Computed values

formula, symmetry, system, functional, remark, result, measured
monoclinic PbSn2SiO8, C2, -, HSE06@PBE, -, calculated E_gap 1.75 eV, -
triclinic Pt2FeCuF12, P-1, "-2.25% uniaxial strain along [100], other dimensions held", PBEsol, -, average nearest-neighbor distance 1.954 angstrom; shortest Cu–neighbor distance in the first coordination shell 2.004 angstrom; distance from copper to the furthest atom in its first coordination sphere 2.043 angstrom, -
orthorhombic ZnPb2Se2Te, Immm, -, PBEsol, -, volume per atom 26.3 Å^3/atom, -
Pb2ZrSnO6, P4/mmm, -, PBE, -, single-crystal elastic constant C33 270.3 GPa; single-crystal elastic constant C44 69.66 GPa, -
hexagonal Al3ScC3, P63/mmc, +2.25% biaxial strain in the (0001) plane, r2SCAN, -, volume per atom 12.0 Å^3/atom, unstrained Al3ScC3 (P63/mmc): volume = 11.68 Å³/atom (diffraction)
ScInSe2Te, R3m, -, PBE+D3(BJ), doubtful: the gap is so narrow that the bands may be inverted, average electron effective mass 0.42 m_e, -
Mg5Cd2O7, C2/m, -1% biaxial strain in the (001) plane, PET-OMat-S (machine-learned potential), -, strain energy 1.880 meV atom⁻¹; mean biaxial stress (tension positive) -2.801 GPa, -
V2N, P-3m1, -, PBEsol, -, volume per atom 10.3 Å^3/atom, -
hexagonal Al5C3N, P63/mmc, -1% uniaxial strain along [0001], PBE0@PBE, -, calculated E_gap 3.08 eV, "unstrained Al5C3N (alloy, P63/mmc): band gap = 2.2 eV"
Ba2BiTaO6, C2/m, -0.5% biaxial strain in the (001) plane, PBEsol, -, distance from bismuth to the furthest atom in its first coordination sphere 2.339 angstrom; out-of-plane strain normal to (001) 0.500 %, -
Ge2BiAsTe5, P3m1, P3m1 order with 10% unlike pairs, LAK, doubtful: it includes the strain energy of another functional's geometry, ΔE relative to the P3m1 ordered structure (20% unlike pairs) 16.99 meV atom⁻¹, -
tetragonal Hf2BaSrO6, P4/mmm, -, MACE-MPA-0 (machine-learned potential), -, volume per atom 14.5 Å^3/atom, -
trigonal Sn4SSe5Te2, P3m1, "+3% biaxial strain in the (0001) plane, other dimensions held", PBE+D3(BJ), doubtful, strain energy 14.06 meV atom⁻¹, -
GST124, -, "isolated sheet, +0.75% biaxial strain in its plane", PBEsol, -, average nearest-neighbor distance 2.958 angstrom; separation of the outermost nuclei along the surface normal 10.86 angstrom; shortest Ge–neighbor distance in the first coordination shell 2.807 angstrom; distance from germanium to the furthest atom in its first coordination sphere 2.807 angstrom, -
rhombohedral Ga2CS, R3m, -2% uniaxial strain along [0001], PBE, -, average lateral strain 0.251 %, -
rhombohedral Mn2IrBa3O9, R3m, -4.5% biaxial strain in the (0001) plane, PBEsol, -, largest local magnetic moment (spin contribution) 2.150 μB; strain energy 48.36 meV atom⁻¹; mean biaxial stress (tension positive) -14.22 GPa, -